Simulation summary

Formula  Space group  Case  expt.  Method  Result
Zn3CdSSe2Te  P1  +0.8% uniaxial strain along [001]  -  r²SCAN0  calculated minimum direct energy gap 2.903 eV
cubic LiScIrSb  F-43m  -  -  HSEsol  calculated minimum direct energy gap 1.472 eV
KGeO6I  P312  +1.2% uniaxial strain along [1-100]  -  HSE  calculated minimum direct energy gap 4.808 eV; strain energy 1.068 meV/atom; applied uniaxial stress (σ > 0 for tension) 1.945 GPa
hexagonal ordered Mg0.5Zn0.5O  P-6m2  -  Mg0.5Zn0.5O (alloy, P63mc): band gap 4.5 eV (film)  DD-RSH-CAM  calculated minimum direct energy gap 5.439 eV
tetragonal ordered Mg0.5Zn0.5BeS2  P-42m  (001) plane strained biaxially by +1%  -  r²SCAN  calculated minimum direct energy gap 3.680 eV
cubic NbRhGe  F-43m  +1.5% uniaxial deformation along [110], cell otherwise fixed  -  r²SCAN  calculated minimum direct energy gap 1.236 eV
hexagonal BaCdOPo  P63mc  -  -  HSE  calculated minimum direct energy gap 1.521 eV
monoclinic Cu2CdSnS2Se2  C2  -  -  M06-2X  calculated minimum direct energy gap 3.682 eV
hexagonal ordered Ba0.5Ca0.5Te  P63/mmc  -  -  HSE  calculated minimum direct energy gap 2.887 eV
monoclinic HfZr2PtS8  C2/m  -  -  LC-ωPBE  calculated minimum direct energy gap 5.829 eV
GaIn4P2As3  Imm2  +1% biaxial strain in the (001) plane  -  HSE  calculated minimum direct energy gap 0.770 eV; strain energy 1.511 meV/atom; ⟨σ_∥⟩ (tension positive) 0.916 GPa
cubic Li6SbO5I  F-43m  -  -  HSE  calculated minimum direct energy gap 3.886 eV; hole eff. mass (directional harmonic avg.) 2.383 mₑ